Within LDA, monoclinic CdCu<sub>5</sub>O<sub>6</sub> [Cm] is found to have a cell volume per atom of 11.3 Å3/atom.
Within LDA, rhombohedral Rb<sub>2</sub>ClI [R-3m] is found to have a cell volume per atom of 38.3 Å3/atom.
trigonal HfTi<sub>4</sub>Se<sub>10</sub> [P-3m1] (+1.5% biaxial strain in the (0001) plane) was studied in PBE+D3(BJ), where its cell volume per atom equals 21.7 Å3/atom.
HfSnTe4 [I-4] (-2.4% biaxial strain in the (001) plane) was studied in CHGNet 0.3.0 (machine-learned potential) (remark: doubtful: it relaxed to a cell whose proportions differ from the given one's by over 8%), where its cell volume per atom equals 40.9 Å3/atom.
Within PBEsol, rhombohedral Ge<sub>2</sub>ZrTiO<sub>6</sub> [R3m] is found to have a cell volume per atom of 13.1 Å3/atom.
Within PBE+D3, anti-CdCl2-type Cs<sub>2</sub>O is found to have a cell volume per atom of 35.3 Å3/atom. As measured, Cs2O (R-3m) has a volume of 33.10 Å³/atom (diffraction).
Within RPBE, trigonal RuPt<sub>2</sub>Ni<sub>2</sub>Si<sub>4</sub> [P3m1] is found to have a cell volume per atom of 15.2 Å3/atom.
Nb2W2Mo3 [R3m] (at 10 GPa) was studied in PET-OMat-S (machine-learned potential), where its cell volume per atom equals 16.4 Å3/atom.
tetragonal Ru<sub>7</sub>Cu [P4/mmm] was studied in LDA, where its cell volume per atom equals 13.2 Å3/atom.
Within PET-OMat-S (machine-learned potential), orthorhombic Co<sub>3</sub>Ag<sub>3</sub>Sn<sub>2</sub> [Pmm2] is found to have a cell volume per atom of 16.3 Å3/atom.
tetragonal Sb [P4/mmm] was studied in r2SCAN, where its cell volume per atom equals 29.5 Å3/atom. As measured, Sb (R-3m) has a volume of 29.99 Å³/atom (78 K, diffraction).
1T-SnSSe was studied in PET-OMat-S+D3(BJ) (machine-learned potential), where its cell volume per atom equals 24.3 Å3/atom.
1T-WTe<sub>2</sub> [P-3m1] was studied in rVV10, where its cell volume per atom equals 26.8 Å3/atom.
MgAl [P2/m] (+0.5% uniaxial strain along [001]) was studied in SevenNet-0 (machine-learned potential), where its cell volume per atom equals 19.8 Å3/atom.
Within SevenNet-0 (machine-learned potential), tetragonal MgTiO<sub>3</sub> [I4/mcm] is found to have a cell volume per atom of 10.7 Å3/atom. In the lab, MgTiO3 (R-3) shows a volume of 10.26 Å³/atom (diffraction).
Within SevenNet-l3i5 (machine-learned potential), rhombohedral LaTi<sub>2</sub>BiO<sub>6</sub> [R32] is found to have a cell volume per atom of 12.4 Å3/atom.